[r2SCAN meta-GGA] Fe2AlB2 [P4/mbm, tetragonal]: average volume per atom = 8.9 A^3/atom; vs experiment: Fe2AlB2 (Cmmm): volume = 9.28 Å³/atom (diffraction)